Simulation summary

formula; space group; lab value; theory; remark; result
tetragonal V2CrAl; P4/mmm; -; r2SCAN meta-GGA; The state that began with all its spins parallel has lost its moments, and lies 38 meV per spin above this order in r2SCAN, which is far less than parallel spins do in the model. So its spins don't follow the model, and none of these values can be relied on; "critical temperature for antiferromagnetic order 1380 K; TMF 2090 K; θCW -2960 K; magnon energy bandwidth 892 meV; maximum magnon velocity 110 km s⁻¹; lowest magnon velocity 50 km s⁻¹"
tetragonal VAgSb; P4/nmm; -; r2SCAN meta-GGA; The state that began with all its spins parallel has moments of quite other sizes, and lies 62 meV per spin above this order in r2SCAN, which is far less than in the model. So its spins don't follow the model, and none of these values can be relied on; "critical temperature for antiferromagnetic order 979 K; TMF 1550 K; θCW -1230 K; magnon energy bandwidth 575 meV; maximum magnon velocity 160 km s⁻¹; lowest magnon velocity 110 km s⁻¹"
tetragonal ETO; -; Néel temperature = 5.5 K (for Eu, of the Eu moments, from the specific heat, on a single crystal), Curie-Weiss temperature = 3.4 K (for Eu, from the inverse magnetic susceptibility, on a powder); r2SCAN+U; -; "critical temperature for antiferromagnetic order 7.3 K; TMF 9.7 K; θCW 9.5 K; magnon energy bandwidth 0.94 meV; maximum magnon velocity 0.038 km s⁻¹"
trigonal Sr3NiRu2O9; P-3m1; -; r2SCAN meta-GGA; -; "critical temperature for antiferromagnetic order 279 K; TMF 463 K; θCW -88 K; magnon energy bandwidth 200 meV; maximum magnon velocity 16 km s⁻¹"
TaVPd4; Pmmm; -; r2SCAN meta-GGA; -; "critical temperature for antiferromagnetic order 445 K; maximum magnon velocity 100 km s⁻¹; lowest magnon velocity 58 km s⁻¹"
cubic TiCoCuGa; F-43m; -; r2SCAN meta-GGA; -; "critical temperature for antiferromagnetic order 135 K; TMF 175 K; maximum magnon velocity 80 km s⁻¹; lowest magnon velocity 51 km s⁻¹"
orthorhombic MnTeO4; Cmmm; -; r2SCAN meta-GGA; -; "critical temperature for antiferromagnetic order 163 K; TMF 222 K; θCW -45 K; magnon energy bandwidth 36 meV; maximum magnon velocity 9.4 km s⁻¹"
monoclinic InCrS2; Cm; -; r2SCAN meta-GGA; -; "critical temperature for antiferromagnetic order 104 K; θCW -19 K"
rhombohedral La2CoNi3; R-3m; -; r2SCAN meta-GGA; The state that began with all its spins parallel has moments of quite other sizes, and lies 32 meV per spin above this order in r2SCAN, which is far more than in the model. So its spins don't follow the model, and none of these values can be relied on; "critical temperature for antiferromagnetic order 46 K; TMF 77 K; θCW -3.7 K; magnon energy bandwidth 201 meV; maximum magnon velocity 65 km s⁻¹; lowest magnon velocity 30 km s⁻¹"
orthorhombic SrNi2Ti2O7; Fmm2; -; r2SCAN meta-GGA; -; "critical temperature for antiferromagnetic order 163 K; TMF 331 K; magnon energy bandwidth 97 meV; maximum magnon velocity 40 km s⁻¹; lowest magnon velocity 3.8 km s⁻¹"
rhombohedral Gd2SBr2; R-3m; -; r2SCAN meta-GGA; -; "critical temperature for antiferromagnetic order 66 K; TMF 124 K; magnon energy bandwidth 15 meV"
LiBaMnO3; Cmcm; -; r2SCAN meta-GGA; -; "critical temperature for antiferromagnetic order 45 K; TMF 157 K; θCW -159 K"
tetragonal ScTi4Zn5; P4/mmm; -; r2SCAN meta-GGA; The state that began with all its spins parallel has moments of quite other sizes and reversed spins on Ti2, and lies 16 meV per spin above this order in r2SCAN, which is far less than spins in those directions do in the model. So its spins don't follow the model, and none of these values can be relied on; "critical temperature for antiferromagnetic order 151 K; TMF 268 K; magnon energy bandwidth 387 meV; maximum magnon velocity 50 km s⁻¹"
Ba2GaTiSe5; Cmc21; -; r2SCAN+rVV10; -; "critical temperature for antiferromagnetic order 11 K; TMF 71 K; θCW 65 K; maximum magnon velocity 3.5 km s⁻¹"
tetragonal FrMnP; P4/nmm; -; r2SCAN meta-GGA; -; "critical temperature for antiferromagnetic order 311 K; maximum magnon velocity 33 km s⁻¹"
Sc3P; Cmcm; -; r2SCAN meta-GGA; -; "critical temperature for antiferromagnetic order 205 K; maximum magnon velocity 38 km s⁻¹"
ZnVMoO4; C2/c; -; r2SCAN meta-GGA; -; "critical temperature for antiferromagnetic order 329 K; lowest magnon velocity 18 km s⁻¹"